Simulation summary

DFT-HSE06 gives the thallium copper oxide TlCu3O2 [No. 164] an average volume per atom of 18 Å^3/atom. DFT-r2SCAN predicts that the Mg-Ga compound Mg3Ga [No. 221] has an average volume per atom of 20 Å^3/atom. DFT-r2SCAN predicts that the potassium indium fluoride KInF3 [No. 2] has an average volume per atom of 19 Å^3/atom. DFT-r2SCAN predicts that MgPt2Zn [P4/mmm] has an average volume per atom of 15 Å^3/atom. DFT-r2SCAN gives K2SrTa2O7 [I4/mmm] an average volume per atom of 14 Å^3/atom. Experiment gives K2SrTa2O7 (I4/mmm) a volume of 14.42 Å³/atom (diffraction). DFT-r2SCAN predicts that ScAlCO [No. 186] has an average volume per atom of 12 Å^3/atom. In the lab, ScAlCO (R-3m) shows a volume of 11.55 Å³/atom (293 K, diffraction). DFT-r2SCAN predicts that HfTaB2P [No. 156] has an average volume per atom of 12 Å^3/atom. DFT-r2SCAN predicts that the magnesium rhodium antimonide Mg4Rh3Sb [No. 229] has an average volume per atom of 16 Å^3/atom. DFT-r2SCAN predicts that SrAu2O4 [I41/a] has an average volume per atom of 14 Å^3/atom. In the lab, it shows a volume of 13.88 Å³/atom (diffraction). DFT-r2SCAN gives KLi3Au2 [P4/nmm] (no spin) an average volume per atom of 26 Å^3/atom. r²SCAN+rVV10 predicts that the sodium magnesium chloride NaMgCl3 [No. 161] has an average volume per atom of 22 Å^3/atom. HSE06+D3 gives GaSeBr [No. 29] an average volume per atom of 27 Å^3/atom. DFT-r2SCAN predicts that the radium fluoride RaF2 [No. 225] has an average volume per atom of 22 Å^3/atom. Measurements on RaF2 (Fm-3m) find a volume of 21.52 Å³/atom (diffraction). DFT-r2SCAN gives NbMoSeS2 [No. 2] an average volume per atom of 18 Å^3/atom. DFT-HSE06 gives FrLaO2 [P4/nmm] an average volume per atom of 25 Å^3/atom. DFT-r2SCAN predicts that Ba2ZrTeO6 [No. 160] has an average volume per atom of 16 Å^3/atom.